First-principles data

Q: What does r²SCAN give for GeAs (C2/m)?
A: The volume is 24.9 Å³ per atom.

Task: estimate the r²SCAN result for CaZnSn (P63mc).
Answer: volume 23.6 Å³ per atom
Experiment gives it a volume of 23.86 Å³/atom (diffraction).

Q: What does r²SCAN give for the barium manganese iron oxide Ba₄Mn₂Fe₂O₉ (P2)?
A: The volume is 15.3 Å³ per atom.

Task: estimate the r²SCAN result for LaAlSiH (I4₁md).
Answer: volume 17.4 Å³ per atom

Q: What does r²SCAN give for the sodium magnesium zirconium fluoride NaMgZr₂F₁₁ (C2/m)?
A: The volume is 14.0 Å³ per atom.

Task: estimate the r2SCAN+U result for the mercury manganese fluoride Hg₂MnF₆ (P4₂/mnm).
Answer: volume 15.4 Å³ per atom

Task: estimate the r2SCAN+U result for perovskite TlCrO₃.
Answer: volume 11.1 Å³ per atom

Q: What does r²SCAN give for the lithium silver oxide Li₃AgO₂ (Ibam)?
A: The volume is 10.4 Å³ per atom.